| formula | space group | system | functional | remark | result | observed |
|---|---|---|---|---|---|---|
| monoclinic calcium magnesium chloride (CaMgCl4) | P2/m, #10 | - | r²SCAN+rVV10 | - | mean atomic volume 24.8 Å3/atom | - |
| RbCa4AsO3 | P-6m2 | on the lattice of KCa4AsO3 | revTPSS | - | theoretical energy gap 1.56 eV | - |
| trigonal indium gallium sulfide (InGaS2) | P-3m1, #164 | using the InGaSe2 cell parameters | PET-OMat-S+D3(BJ) (machine-learned potential) | without LO-TO splitting | highest phonon wavenumber at q = 0 (without LO–TO splitting) 288 cm⁻¹ | - |
| Rb4GaVF12 | P-3m1 | -1.5% uniaxial strain along [0001] | DFT-PBEsol | - | unit-cell parameter a 5.923 Å; mass density 3.761 g/cm^3; mean distance to the closest neighbouring atom 2.048 Å; min. Rb–1NN distance 2.676 Å; distance from Rb to its farthest first-shell neighbor 2.965 Å; mean strain normal to the load axis 0.171 % | - |
| rhombohedral Al2 As1 P1 | R3m, #160 | - | DFT-PBEsol | - | E_form -0.50 eV atom⁻¹ | - |
| SrCaTiSnO6 | Pmmm | at 10 GPa | rigid-ion Morse (force field) | - | mean atomic volume 11.8 Å3/atom | - |
| wurtzite indium phosphide | - | - | PBE0 | - | theoretical energy gap 1.92 eV | InP (P63mc): band gap = 1.42 eV (nanostructure, 300 K, photoluminescence) |
| monoclinic gallium aluminum oxide (Ga3AlO6) | Cm, #8 | ε_[010] = -2.4%, uniaxial | DFT-PBE | - | strain energy per atom 5.549 meV/atom; uniaxial stress (+ tensile, − compressive) -6.826 GPa | - |
| orthorhombic Ge1 O8 Sn3 | Pmmm, #47 | shear strain of +2.25% between the [001] and [010] directions | PBE0@PBE | - | theoretical direct gap Eg,dir 2.822 eV | - |
| tetragonal Fe-Co-Ga compound Fe2CoGa | P4/mmm, #123 | - | PET-OMat-S (machine-learned potential) | - | E_form -0.12 eV atom⁻¹ | - |
| monoclinic tungsten titanium oxide (WTi3O8) | C2/m, #12 | +2% biaxial strain parallel to (001), zero out-of-plane strain | DFT-r2SCAN | - | largest local magnetic moment (spin contribution) 0.958 μ_B; strain energy per atom 13.15 meV/atom; mean in-plane stress (negative in compression) 10.00 GPa | - |
| Zr2N2S | P63/mmc | - | DFT-r2SCAN | - | mean atomic volume 14.6 Å3/atom | volume = 14.47 Å³/atom (diffraction) |
| cubic rubidium aluminate | Fd-3m, #227 | +3% equibiaxial strain in (110) | PET-OMAD-S (machine-learned potential) | - | mean atomic volume 17.0 Å3/atom | unstrained RbAlO2 (Fd-3m): volume = 15.47 Å³/atom (diffraction) |
| tetragonal zinc titanium manganese oxide (Zn2TiMnO6) | P4/mmm, #123 | - | PET-OMat-S (machine-learned potential) | not the ground state | mean atomic volume 10.9 Å3/atom | - |
| zinc-blende CdS | F-43m | - | DFT-PBE | - | theoretical direct gap Eg,dir 1.042 eV | band gap = 2.5 eV (cubic, 298 K) |
| cubic As1 Bi1 Sr3 | Pm-3m, #221 | - | DFT-HSE06 | - | theoretical energy gap 0.21 eV | - |
| Rb3K3Cu2O2 | P-4m2 | - | PBE+U | doubtful: the gap is so narrow that the bands may be inverted | conduction-band effective mass 0.33 m₀ | - |
| HfSe2 | - | sheet | DFT-PBEsol | - | E_form -1.31 eV atom⁻¹ | - |
| tetragonal sodium copper oxide (NaCuO) | P4/mmm, #123 | - | MACE-MPA-0 (machine-learned potential) | - | G_Hill 34.45 GPa; VRH Young's modulus 85.77 GPa; largest normal-mode wavenumber at the simulation cell's Brillouin-zone center 715.5 cm⁻¹; νH 0.245; longitudinal wave velocity of the polycrystalline aggregate 5.190 km s⁻¹; polycrystalline shear wave velocity 3.017 km s⁻¹ | - |
| TaCo3 | R-3m | - | DFT-PBE | - | mean atomic volume 12.0 Å3/atom | volume = 12.21 Å³/atom (diffraction) |
| tetragonal barium lead tin oxide (BaPbSn2O6) | P4/mmm, #123 | under 15 GPa pressure | DFT-PBEsol | - | ΔV/V -7.625 % | - |
| orthorhombic indium scandium nitride (InSc2N3) | Cmcm, #63 | - | GLLB-SC | - | theoretical direct gap Eg,dir 2.952 eV | - |
| trigonal Al1 As1 Ga2 Sb2 | P3m1, #156 | +1.5% biaxial strain parallel to (0001), zero out-of-plane strain | DFT-PBEsol | - | strain energy per atom 4.961 meV/atom; mean in-plane stress (negative in compression) 1.911 GPa | - |
| titanium vanadium oxide (TiVO4) | - | nanosheet, εyy = +1.5%, other strain components zero, y in-plane and ⊥ shortest lattice vector | CHGNet 0.3.0 (machine-learned potential) | - | strain energy per atom 1.840 meV/atom; uniaxial stress (tension positive) 1.438 N/m | - |
| trigonal Ga4 S1 Se2 Te1 | P3m1, #156 | ε_[11-20] = +0.5%, uniaxial | PBE+D3(BJ) | - | mean strain normal to the load axis -0.115 % | - |
| La4Se3S2O2 | Amm2 | - | MACE-MPA-0 (machine-learned potential) | without LO-TO splitting | highest phonon wavenumber at q = 0 (without LO–TO splitting) 378 cm⁻¹ | - |
| BaAl2Si2 | Pnma | -0.75% biaxial strain in the (001) plane | PET-OMAD-S (machine-learned potential) | - | strain energy per atom 0.852 meV/atom; mean in-plane stress (negative in compression) -0.806 GPa | - |
| monoclinic S8 Si3 Sn1 | C2, #5 | - | PW91 | - | conduction-band effective mass 0.61 m₀ | - |
| D0a NbNi3 | - | +1.2% equibiaxial strain in (010) | DFT-PBEsol | - | mean atomic volume 12.1 Å3/atom | unstrained NbNi3 (Pmmn): volume = 12.32 Å³/atom (diffraction) |
| hexagonal Ir-Ni compound Ir11Ni | P-6m2, #187 | ε_[1-100] = +2.4%, uniaxial | DFT-PBE | - | near-Fermi-level density of states (DOS, window half-width ≈ 0.4 eV) 1.337 states/eV per atom; uniaxial stress (+ tensile, − compressive) 10.27 GPa | - |
| cubic Ca-Pb compound CaPb3 | Pm-3m, #221 | - | DFT-PBEsol | doubtful | near-Fermi-level density of states (DOS, window half-width ≈ 0.2 eV) 0.368 states/eV per atom; ⟨vF⟩ 5.384 10⁵ m/s | - |
| KLiCoF4 | P63 | - | DFT-r2SCAN | - | magnetization M 0.43 Bohr magnetons per atom | - |